Experimentally, CdAu (phase not stated) has a formation enthalpy of -9.28 kcal/mol (298.15 K). When CdAu (space group No. 194) is calculated with DFT (PBE), the heat of formation is -0.16 eV per atom.
When NiPtFe$_{2}$ (space group No. 10) is calculated with DFT (PBEsol) (remark: doubtful: it includes the strain energy of another functional's geometry), the heat of formation is -0.04 eV per atom.
We ran HSE06 hybrid DFT on Y2HgSe4 (space group P3m1) (at 1.5 GPa) and found that its calculated energy band gap is 0.79 eV.
When Cr$_{3}$Li$_{2}$SeO$_{8}$ (space group No. 166) is calculated with revTPSS, the highest spin moment of any atom is 2.668 μB.
We ran DFT (PBE) on a sheet of tin diselenide (uniaxial ΔL/L$_{0}$ = +2.4% along the in-plane direction orthogonal to a shortest lattice vector) and found that its valence band maximum below the vacuum level is 6.05 eV.
In the lab, SiC (P63mc) shows an electronic permittivity of 6.78 (4-layer polytype, along c, fit to measured refractive indices). We ran DFT-LDA on 4H-silicon carbide (space group No. 186) and found that its min. optical phonon freq. at Γ (imag. as negative) is 191.1 cm-1 and its mean clamped-ion dielectric constant is 7.073.
Measurements on PbS (Fm-3m) find a volume of 26.06 Å³/atom (250 K, diffraction). When B1 lead sulfide is calculated with DFT (PBE), the average volume per atom is 27.1 Å³ per atom.
In experiments on MnSe (P63mc), the volume is 24.70 Å³/atom (diffraction). We ran DFT (PBEsol) on manganese selenide (space group No. 166) and found that its average volume per atom is 18.6 Å³ per atom.
We ran PBE+D3(BJ) on BiSbTe3 (space group R3m) (at 1.5 GPa) and found that its average volume per atom is 31.3 Å³ per atom.
When NbVO$_{4}$ (space group No. 65) (AFM, alternating (110) planes) is calculated with HSE03, the highest spin moment of any atom is 1.463 μB.
When BiCuTeSe (space group No. 26) (+2% (100) biaxial strain) is calculated with DFT (PBE) (remark: doubtful), the electronic density of states near the Fermi level (within about 0.2 eV) is 0.095 states/eV per atom.
We ran HSE06@PBE on Al2GeSiO7 (space group Cm) (+1% biaxial strain in the (001) plane) and found that its calculated energy band gap is 5.31 eV.
We ran PBE+U on Ti$_{4}$LaCa$_{2}$LiO$_{12}$ (space group No. 139) (at a pressure of 16 GPa) and found that its effective mass of electrons is 0.59 m0.
We ran DFT (PBEsol) on GeSiO4 (space group P21) and found that its heat of formation is -2.28 eV per atom.
When AuTlH4 (space group Cmmm) is calculated with DFT (PBE) (remark: doubtful: it includes the strain energy of another functional's geometry), the heat of formation is 0.33 eV per atom.
When perovskite cesium cadmium fluoride is calculated with r2SCAN meta-GGA, the calculated minimum vertical band gap is 5.359 eV.